Computed values

Within PBEsol0, AlGaP2Se8 (C2) is found to have a theoretical lowest direct bandgap of 2.996 eV.
Within DFT (r2SCAN), ordered Sc₀.₅In₀.₂₅Ga₀.₂₅N (P2/m) is found to have a theoretical lowest direct bandgap of 2.288 eV.
SiGe5N8 (Pm) (+2.4% biaxial strain in the (001) plane) was studied in HSE06@PBE, where its theoretical lowest direct bandgap equals 3.535 eV.
RbBr (rubidium bromide) (Pm3̄m) (+4.5% shear strain between [001] and [110]) was studied in GW (G0W0 from PBE), where its theoretical lowest direct bandgap equals 7.042 eV. When unstrained RbBr (Fm-3m) is measured, the band gap is 7.5 eV (at an uncertain temperature).
alpha-V2O5 (Pmmn) (+3% biaxial strain in the (100) plane, other dimensions held) was studied in DFT (LDA) (remark: doubtful: it relaxed to a cell whose proportions differ from the given one's by over 8%), where its theoretical lowest direct bandgap equals 1.863 eV. When unstrained V2O5 (Pmmn) is measured, the smallest direct gap is 2.3 eV (powder, diffuse reflectance).
Within HSE06@PBE, ordered PbHf₀.₅Zr₀.₅O₃ (P4/mmm) (at 5 GPa) is found to have a theoretical lowest direct bandgap of 3.517 eV.
Within HSE06@PBE, AgLiCl₂ (R3̄m) (-0.8% uniaxial strain along [1-100]) is found to have a theoretical lowest direct bandgap of 4.587 eV.
Within DFT (r2SCAN), Ru2GeSi (P21) (+1.5% uniaxial strain along [010]) (remark: doubtful: the gap is so narrow that the bands may be crossed or inverted) is found to have a theoretical lowest direct bandgap of 0.350 eV. Measurements on unstrained RuSi0.5Ge0.5 (alloy, P213) find a band gap of 0.2 eV (electrical transport).
Within PBE0, LiBiV4O12 (P-1) is found to have a theoretical lowest direct bandgap of 3.407 eV.
Within DFT (r2SCAN), ordered Hg₀.₅Zn₀.₅S (Cm) is found to have a theoretical lowest direct bandgap of 0.873 eV.
Ba2ZrTiO6 (P4mm) (started as P4mm) was studied in DFT-PBEsol, where its theoretical lowest direct bandgap equals 2.405 eV.
Within r²SCAN+D3(BJ), AlGa₂As₃ (P6₃mc) is found to have a theoretical lowest direct bandgap of 1.006 eV.
CsCaH₃ (cesium calcium hydride) (Pm3̄m) (+2% biaxial strain in the (111) plane, other dimensions held) was studied in HSE06@PBE, where its theoretical lowest direct bandgap equals 4.249 eV.
Bi₂Mg₂Ca (P3̄m1) (-1.5% uniaxial strain along [0001]) was studied in GW (G0W0 from PBE), where its theoretical lowest direct bandgap equals 0.984 eV.
Within DFT (r2SCAN), ordered In₀.₅Ga₁.₅O₃ (Cm) (-1% biaxial strain in the (010) plane) is found to have a theoretical lowest direct bandgap of 2.378 eV. As measured, In0.5Ga1.5O3 (alloy, monoclinic beta-Ga2O3 type (dominant), C2/m) has a band gap of 4.55 eV (film).
Within DFT (LDA), Sn2ZrTiO4S2 (I4mm) is found to have a theoretical lowest direct bandgap of 1.159 eV.
Within MS2, LaNbO₄ (lanthanum niobate) (P4̄m2) is found to have a theoretical lowest direct bandgap of 2.199 eV. Experiment gives LaNbO4 (monoclinic fergusonite, C2/c) a band gap of 4.35 eV (powder, UV-vis diffuse reflectance).
ZrHf₂SiO₈ (Cmmm) was studied in DFT-PBEsol, where its theoretical lowest direct bandgap equals 2.608 eV.
Within DFT (LDA), CsPbBr₃ (cesium lead bromide) (I4/mcm) is found to have a theoretical lowest direct bandgap of 1.738 eV.
ordered Mg₀.₅Cd₀.₅Cu₂SiSe₄ (Pm) was studied in hybrid DFT (HSE06), where its theoretical lowest direct bandgap equals 1.837 eV.
Within SCAN, Zr3TiO8 (Amm2) (-1.5% uniaxial strain along [100]) is found to have a theoretical lowest direct bandgap of 3.179 eV.
MgO (Fm-3m) was studied in HSE06@PBE, where its theoretical lowest direct bandgap equals 6.630 eV. Measurements on it find a band gap of 7.6 eV.
ordered Hf₀.₅Zr₀.₅O₂ (P4̄m2) (+1.2% biaxial strain in the (001) plane) was studied in GW (G0W0 from PBE), where its theoretical lowest direct bandgap equals 5.694 eV.
Within revPBE, SnTiBa₂O₆ (P4/mmm) (-3% biaxial strain in the (001) plane) is found to have a theoretical lowest direct bandgap of 2.830 eV.
Ti₂PbSrO₆ (I4̄2m) was studied in r²SCAN+rVV10, where its theoretical lowest direct bandgap equals 2.381 eV.
monoclinic aluminum niobate (+4.5% biaxial strain in the (100) plane, other dimensions held) was studied in HSE06@PBE, where its theoretical lowest direct bandgap equals 5.557 eV.
K4ZnAs2 (R-3m) was studied in HSE06@PBE, where its theoretical lowest direct bandgap equals 1.455 eV.
Within HSE06@PBE, GaBNP (P3m1) is found to have a theoretical lowest direct bandgap of 1.366 eV.
Se (selenium) (P3₁21) (-2.25% biaxial strain in the (0001) plane, other dimensions held) was studied in hybrid DFT (HSE06), where its theoretical lowest direct bandgap equals 1.024 eV. Experiment gives unstrained Se (P3221) a smallest direct gap of 1.95 eV (at an unstated temperature).
ordered Sn₀.₂₅Si₀.₇₅ (Pm) was studied in hybrid DFT (HSE06), where its theoretical lowest direct bandgap equals 0.732 eV.
Within GFN1-xTB (tight binding), Mo₃SSe₄Te (Cm) (remark: doubtful: it relaxed to a cell whose proportions differ from the given one's by over 8%) is found to have a theoretical lowest direct bandgap of 1.180 eV.
Within GW (G0W0 from PBE), zinc-blende GeC (F-43m) is found to have a theoretical lowest direct bandgap of 4.407 eV.